AlB2-type MoB2, -1% biaxial strain in the (0001) plane
functional: BLYP
average volume per atom: 9.1 Å3/atom
observed: unstrained MoB2 (P6/mmm): volume = 8.14 Å³/atom (diffraction)

Al2AsSb [P4/mmm]
functional: WC
average volume per atom: 21.3 Å3/atom

CoNi2B3 [Amm2, #38]
functional: r²SCAN
average volume per atom: 7.8 Å3/atom

AuAg2Sb [P3m1]
functional: PBE
average volume per atom: 20.4 Å3/atom